First-principles data

compound  space group  case  functional  remark  result  observed
cubic Ba2ScRuO6  No. 225  -  DFT-r2SCAN  not the ground state  max. atomic spin moment ms 1.998 μ_B  ordered moment = 2.04 μB (for Ru, 3 K, neutron powder diffraction)
ZrB12  Fm-3m  +2% biaxial strain in the (001) plane  DFT-r2SCAN  -  DOS within ~0.4 eV of EF 0.099 states/eV per atom; strain-induced change in total energy 10.11 meV/atom; average in-plane stress (tensile positive) 10.10 GPa  -
monoclinic C7H6Bi2  No. 4  -  HSE06+D3  -  calculated minimum vertical band gap 1.867 eV  -
rhombohedral HgGa4As4Se  No. 160  [1-100] axis strained uniaxially by +2.4%  r2SCAN-L  -  calculated minimum vertical band gap 0.203 eV  -
monoclinic RbCr5S8  No. 12  (001) plane strained biaxially by +1.5%  mTASK  -  total magnetic moment per atom 1.07 μB per atom  -
tetragonal DyGaH4F2  No. 139  -  EV93  -  max. atomic spin moment ms 4.752 μ_B  -
hexagonal Mn6NiBi2  No. 189  -  DFT-HSE06  -  cell volume per atom 20.0 A^3/atom  -
orthorhombic TaNi2B4  No. 71  -  DFT-r2SCAN  -  DOS within ~0.2 eV of EF 0.368 states/eV per atom  -
orthorhombic Cs2TiF2Br2Cl2  No. 69  -  TM  -  calculated energy band gap 2.04 eV  -
orthorhombic ScCoC2  No. 38  -  PBEsol+DMFT  -  maximum dynamically screened moment of a d shell in the paramagnetic state 0.145 μ_B; largest instantaneous d-electron local moment 1.416 μ_B; ratio of the quasiparticle effective mass to the band mass 1.271  -
tetragonal Mg3WNi12  No. 123  -  DFT-r2SCAN  -  DOS within ~0.4 eV of EF 0.661 states/eV per atom; degree of spin polarisation around EF -46.78 %; max. atomic spin moment ms 0.489 μ_B  -
PbSnO3  Fd-3m  at 2 GPa  DFT (LDA)  -  DOS within ~0.4 eV of EF 0.627 states/eV per atom  -